Computed values

MnTcF6 (space group Fm-3m); r2SCAN+U (remark: the magnetic order is undecided); magnetic moment 0.00 μB/atom
KMnCl3 (potassium manganese chloride) (space group Pnma, orthorhombic), double counting: following, kelvin: 600; PBEsol+DMFT at 600 K, paramagnetic; PM-phase electronic gap within DMFT 5.3 eV; largest dynamically screened local magnetic moment along a single axis in the paramagnetic phase (DMFT) 4.9 Bohr magnetons; maximum DMFT instantaneous local moment √⟨m_z²⟩ 4.88 Bohr magnetons
YPt5 (space group P6/mmm, hexagonal); r2SCAN; atomic volume 18.0 Å3/atom
LaMg3P3 (space group P-31m, trigonal); r2SCAN; crystal density 3.03 g/cm³; ΔE vs. competing phases 55 meV/atom; cohesion energy 3.80 eV/atom
ZrCoOsGa (space group F-43m, cubic); r2SCAN; crystal density 11.54 g/cm³; cohesion energy 5.68 eV/atom; DOS at the Fermi level 0.08 per eV per atom
Pb2HgCrO6 (space group Cmc2_1, orthorhombic); HSE06; calculated electronic band gap 2.59 eV
YFe4Ge2 (space group P4_2/mnm, tetragonal); r2SCAN; largest atomic magnetic moment 2.70 Bohr magnetons; magnetization 1.09 T; magnitude of the spin polarization at the Fermi level 31 %; ferromagnetic stabilization energy relative to the lowest competing magnetic order 40 meV per magnetic atom; vs observed: YFe4Ge2 (Pnnm): ordered moment = 0.63 μB (polycrystal, for Fe, 1.5 K, neutron powder diffraction)
Sr3Sb2Te2S4 (space group R-3m, rhombohedral); HSE06; calculated smallest valence-to-conduction band separation at the same k-point 1.27 eV
GaTa4Te4Se4 (space group F-43m, cubic); PBE; E_form -0.59 eV/atom
LiBeN (space group P2_1/c, monoclinic), gap: HSE06, wavelength: 589, thickness: 500; r2SCAN+rVV10 with independent particles and HSE06's gap, where absorption reaches 1 per μm (remark: by direct transitions alone, 0.84 eV above the indirect gap); photon energy at α = 1 × 10⁴ cm⁻¹ 4.72 eV
CuMn2S3 (space group Cmc2_1, orthorhombic); r2SCAN; largest atomic magnetic moment 4.00 Bohr magnetons; magnetization 0.00 T; magnitude of the spin polarization at the Fermi level 0.0 %; ferromagnetic stabilization energy relative to the lowest competing magnetic order -4.5 meV per magnetic atom
InTaO4 (indium tantalate) (space group C2/c, monoclinic); r2SCAN; crystal density 8.50 g/cm³; ΔE vs. competing phases 83 meV/atom; cohesion energy 6.17 eV/atom
K2Ag2GeSe4 (space group Fddd, orthorhombic); r2SCAN+rVV10; E_form -0.73 eV/atom
CsZnBS3 (space group Ama2, orthorhombic); r2SCAN; E_form -0.94 eV/atom
Mg2C3 (magnesium sesquicarbide) (space group Fdd2, orthorhombic); r2SCAN+rVV10; crystal density 2.31 g/cm³; ΔE vs. competing phases 136 meV/atom; cohesion energy 5.22 eV/atom; vs observed: Mg2C3 (hexagonal): density = 2.2 g/cm³
Rb2Ge2O3 (space group R-3m); HSE06; calculated smallest valence-to-conduction band separation at the same k-point 2.03 eV